Simulation summary

FeCoPdNi (Pmmm) (-3% uniaxial strain along [010]) was studied in EAM (force field), where its atomic volume equals 12.3 A^3/atom.

Within LAK, orthorhombic cesium tin bromide is found to have an atomic volume of 38.1 A^3/atom.

Within PBE+D3(BJ), PbZnSSe (P3m1) (+1.5% uniaxial strain along [1-100]) is found to have an atomic volume of 25.4 A^3/atom.

Within PET-OMAD-S (machine-learned potential), tetragonal Sr2TiSnO6 (P4/mmm) (under 4 GPa) is found to have an atomic volume of 12.3 A^3/atom.

Within MEAM (force field), L10 NiCu (P4/mmm) (+1% uniaxial strain along [110]) is found to have an atomic volume of 11.4 A^3/atom.

orthorhombic NbRuCuAl (Pmmm) (ε_biax = +2.4% in the (001) plane) was studied in r2SCAN, where its atomic volume equals 14.9 A^3/atom.

trigonal CSi5 (P3m1) was studied in SevenNet-l3i5 (machine-learned potential), where its atomic volume equals 16.7 A^3/atom.

Within PET-MAD-S 1.6 (machine-learned potential), tetragonal SnSeN2S (I-4m2) is found to have an atomic volume of 15.5 A^3/atom.

orthorhombic TiTaNbRu3 (Amm2) was studied in PET-OMAD-S (machine-learned potential), where its atomic volume equals 15.0 A^3/atom.

tetragonal BaPtSi3 (I4mm) (uniaxial strain ε = -1.5% along [001]) was studied in r2SCAN, where its atomic volume equals 19.6 A^3/atom.

rhombohedral LaBi2ScO6 (R3) was studied in PET-OMat-S (machine-learned potential), where its atomic volume equals 15.9 A^3/atom.

Within PBE, monoclinic Zn3STe2 (Cm) (ε_biax = -3% in the (010) plane) is found to have an atomic volume of 25.0 A^3/atom.

rocksalt strontium selenide (Fm-3m) was studied in PBEsol, where its atomic volume equals 29.9 A^3/atom. In the lab, SrSe (Fm-3m) shows a volume of 30.23 Å³/atom (diffraction).

Within LDA, EuZnSiSe4 (Ama2) (-1% biaxial strain in the (010) plane) is found to have an atomic volume of 23.3 A^3/atom.

tetragonal Ni3SiO5 (P4/nmm) was studied in PBE+U, where its atomic volume equals 10.5 A^3/atom.

tetragonal VNbO4 (I-4m2) (ferromagnetic configuration) was studied in r2SCAN, where its atomic volume equals 12.4 A^3/atom.